Computed values

1. trigonal GaBPSb (P3m1, #156), neutral gallium interstitial, periodic cell with 36 atoms: DFT-HSE06 theoretical maximum bandgap in the neighbourhood of the Fermi energy 1.026 eV, theoretical HOMO-LUMO energy gap ΔE$_{HL}$ 0.000 eV
2. Ba2ScBiO6 (R-3): SOGGA effective mass of electrons 0.54 m_e
3. hexagonal Gd$_{2}$O$_{3}$: DFT-PBEsol average volume per atom 13.9 Å³ per atom; vs experiment: Gd2O3 (Ia-3): volume = 15.80 Å³/atom (293 K, diffraction)
4. monoclinic Ta$_{4}$Mn$_{5}$NbNi$_{2}$ (C2/m, #12): PET-OMat-S (machine-learned potential) polycrystalline shear wave velocity 2.524 km/s, Debye temperature (elastic) 352.3 K
5. hexagonal Sc$_{2}$SbSe(11$\bar{2}$0) surface (P$\bar{6}$m2, #187), 9.8 Å thick film: DFT (LDA) theoretical electronic band gap 0.00 eV
6. ZrCuGeAs (P4/nmm): DFT (LDA) density of states within about 0.4 eV of the Fermi energy 0.189 states/eV per atom
7. cubic Ir$_{6}$Al$_{2}$B(111) surface (Fm$\bar{3}$m, #225), 13.6 Å thick film: rMS-RPBEl density of states within about 0.2 eV of the Fermi energy 0.663 states/eV per atom
8. tetragonal Ti$_{3}$Co$_{2}$(110) surface (P4/mmm, #123), 6.2 Å thick film: MEAM (force field) surface formation energy 2.72 J/m^2
9. orthorhombic Ca$_{4}$MgTe$_{5}$ (Immm, #71): DFT-HSE06 (remark: doubtful: it includes the strain energy of another functional's geometry) enthalpy of formation -1.64 eV/atom
10. Ge2TeS3 (C2): MACE-MPA-0 (machine-learned potential) average volume per atom 28.0 Å³ per atom
11. M'-YTaO$_{4}$, tin on the yttrium site, substitution level 1/4: DFT (LDA) (remark: doubtful) total magnetization of the cell 0.263 Bohr magnetons, largest local spin magnetic moment μ$_{spin}$ 0.091 Bohr magnetons
12. hexagonal CsNiI$_{3}$(10$\bar{1}$0) surface (P6$_{3}$/mmc, #194), 13.7 Å thick film: DFT-HSE06 (remark: not the ground state) CBM depth below vacuum 2.98 eV
13. monoclinic In$_{6}$Ga$_{2}$Bi(010) surface (C2/m, #12), 7.0 Å thick film: DFT-r2SCAN (remark: doubtful: it includes the strain energy of another functional's geometry) surface formation energy 0.33 J/m^2
14. triclinic Li$_{5}$CuO$_{4}$ (P$\bar{1}$, #2): DFT-PBEsol (remark: doubtful) effective mass of electrons 1.40 m_e
15. LaCoIrGe2 (I-4m2), neutral La-on-Ir antisite, 25-atom cell, from the pure elements: r2SCAN+rVV10 ΔE$_{f}$ 3.47 eV
16. cubic AgSbTe$_{2}$(110) surface (Fd$\bar{3}$m, #227), 15.0 Å thick film: DFT-PBEsol surface formation energy 0.34 J/m^2
17. orthorhombic TaCuGe (Pnma, #62): r2SCAN+SOC enthalpy of formation -0.21 eV/atom
18. Cd5Zn3S6Te2 (R3m), neutral Te vacancy (site 1 of 2), 48-atom cell: optPBE-vdW (remark: doubtful) total magnetization of the cell 0.210 Bohr magnetons, largest local spin magnetic moment μ$_{spin}$ 0.043 Bohr magnetons
19. trigonal TiNbCAs(11$\bar{2}$0) surface (P$\bar{3}$m1, #164), 4.9 Å thick film: DFT-r2SCAN theoretical electronic band gap 0.00 eV
20. tetragonal BaMg$_{4}$Ge$_{3}$ (P4/mmm, #123), neutral germanium interstitial, supercell size: 32 atoms, reference: pure elements: DFT-r2SCAN ΔE$_{f}$ 1.47 eV
21. monoclinic KFeSe$_{2}$ (C2/c, #15): DFT-HSE06 theoretical maximum bandgap in the neighbourhood of the Fermi energy 2.003 eV, theoretical HOMO-LUMO energy gap ΔE$_{HL}$ 2.003 eV, largest local spin magnetic moment μ$_{spin}$ 3.623 Bohr magnetons; vs experiment: ordered moment = 3 μB (powder, for Fe, neutron diffraction)
22. La3Pd4Ge4 (C2/m), Bi substituting for Ge (5-fold site), 1 in 12: r2SCAN+SOC density of states within about 0.4 eV of the Fermi energy 0.603 states/eV per atom
23. trigonal RbLiPbCl$_{6}$(11$\bar{2}$0) surface (P312, #149), 6.6 Å thick film: DFT-HSE06 theoretical minimum direct energy gap 3.123 eV
24. hexagonal Ag$_{3}$ZnIn$_{3}$(0001) surface (P6$_{3}$/mmc, #194), 4.5 Å thick film: HISS (remark: doubtful: it includes the strain energy of another functional's geometry) surface formation energy 0.71 J/m^2
25. rhombohedral RbAlSbH (R3m, #160), neutral antimony monovacancy, supercell size: 32 atoms, reference: pure elements: DFT-HSE06 (remark: doubtful: it includes the strain energy of another functional's geometry) ΔE$_{f}$ 3.50 eV
26. tetragonal FeCo$_{5}$(110) surface (P4/mmm, #123), 10.4 Å thick film: DFT-r2SCAN magnetization M 2.04 μ_B/atom
27. trigonal Co$_{3}$Cu$_{4}$Al (P3m1, #156), platinum on the cobalt site (site 2 of 3), 16.7% Pt doping: DFT-PBEsol cell parameter a 2.577 angstrom, unit cell dimension c 16.44 angstrom, avg. dopant–NN distance (12 neighbors) 2.615 angstrom, atomic volume change ΔΩ/Ω$_{0}$ 3.613 %
28. monoclinic Pb$_{8}$Cd$_{2}$Te$_{3}$SSe$_{6}$ (Pm, #6): PET-OMat-S (machine-learned potential) enthalpy of formation -0.49 eV/atom
29. hexagonal ScAgGe(11$\bar{2}$0) surface (P$\bar{6}$m2, #187), 6.5 Å thick film: DFT-PBEsol density of states within about 0.2 eV of the Fermi energy 0.645 states/eV per atom
30. cubic WCr(110) surface (Pm$\bar{3}$m, #221), 10.6 Å thick film: v2-sregTM density of states within about 0.2 eV of the Fermi energy 0.841 states/eV per atom
31. tetragonal In$_{6}$As$_{5}$Sb (P$\bar{4}$m2, #115), zinc on the indium site (site 3 of 3), 4.17% Zn doping: r2SCAN+D3(BJ) theoretical HOMO-LUMO energy gap ΔE$_{HL}$ 0.000 eV
32. Al3B3P4As2 (Cm), neutral As vacancy (4-fold site), 48-atom cell: TASK total magnetization of the cell 1 Bohr magnetons, largest local spin magnetic moment μ$_{spin}$ 0.342 Bohr magnetons